First-principles data

crystal & space group & system & theory & remark & result & experiment \\
\hline
TaV$_{3}$Si$_{3}$Ge & Pm, no. 6 & - & vdW-DF-cx & - & calculated band gap 0.00 eV & - \\
HgCd2S2Se & P3m1 & - & WC & doubtful: the gap is so narrow that the bands may be crossed or inverted & calculated smallest direct gap 0.098 eV & - \\
Co$_{3}$Ir$_{2}$Si$_{10}$ & R-3m, no. 166 & biaxial ε$_{∥}$ = -2.4%, (010) plane & r2SCAN meta-GGA & - & density of states within about 0.4 eV of the Fermi level 0.298 states/eV per atom; energy relative to the unstrained cell 15.62 meV/atom; mean in-plane stress, positive in tension -7.796 GPa & - \\
TiSe2O6 & P21/c & -3% biaxial strain in the (100) plane & DFT (PBE) & - & lowest optical phonon at the zone centre (negative if imaginary) 30.28 cm⁻¹ & - \\
Hf$_{2}$Rh$_{3}$Pt$_{3}$B$_{2}$ & P4mm, no. 99 & - & DFT-LDA & doubtful: it includes the strain energy of another functional's geometry & formation energy -0.64 eV per atom & - \\
HfTi$_{3}$AlN$_{3}$ & P-6m2, no. 187 & - & DFT (PBE) & - & density of states within about 0.4 eV of the Fermi level 0.280 states/eV per atom & - \\
Ge$_{5}$C & P-62m, no. 189 & biaxial ε$_{∥}$ = -1%, (0001) plane & GFN1-xTB (tight binding) & - & volume 19.4 Å³ per atom & - \\
scheelite ZrGeO$_{4}$ & - & biaxial ε$_{∥}$ = +2.4%, (110) plane & HSE06@PBE & - & calculated smallest direct gap 5.969 eV & - \\
VN & P-6m2, no. 187 & fixed TaN cell & DFT (PBEsol) & - & density of states at the Fermi level 0.141 states/eV per atom & - \\
MnP-type CrAs & - & biaxial ε$_{∥}$ = -1.6%, (100) plane & DFT (PBE) & - & volume 15.5 Å³ per atom & unstrained CrAs (Pnma): volume 15.57 Å³/atom (diffraction) \\
Sr$_{2}$TiSnO$_{6}$ & P4/mmm, no. 123 & - & PBEsol+U & doubtful & mean electron effective mass 0.73 electron masses & - \\
NbBiO$_{5}$ & Cc, no. 9 & - & SevenNet-l3i5 (machine-learned potential) & - & formation energy -1.59 eV per atom & - \\
SbFeNi$_{2}$O$_{6}$ & R3, no. 146 & - & WC & doubtful & density of states within about 0.2 eV of the Fermi level 0.399 states/eV per atom; spin polarisation near the Fermi level -99.93 % & - \\
ordered Mg$_{0.5}$Cd$_{0.5}$Te & P-4m2, no. 115 & - & PET-OMAD-S (machine-learned potential) & - & energy relative to the R3m structure 1.09 meV/atom & - \\
Ti3Sn & Pm-3m & - & DFT (PBEsol) & - & density of states within about 0.2 eV of the Fermi level 1.374 states/eV per atom; mean Fermi velocity 2.052 10⁵ m/s & - \\
NaBiS2 & C2/m & - & MACE-MPA-0 (machine-learned potential) & - & volume 24.5 Å³ per atom & - \\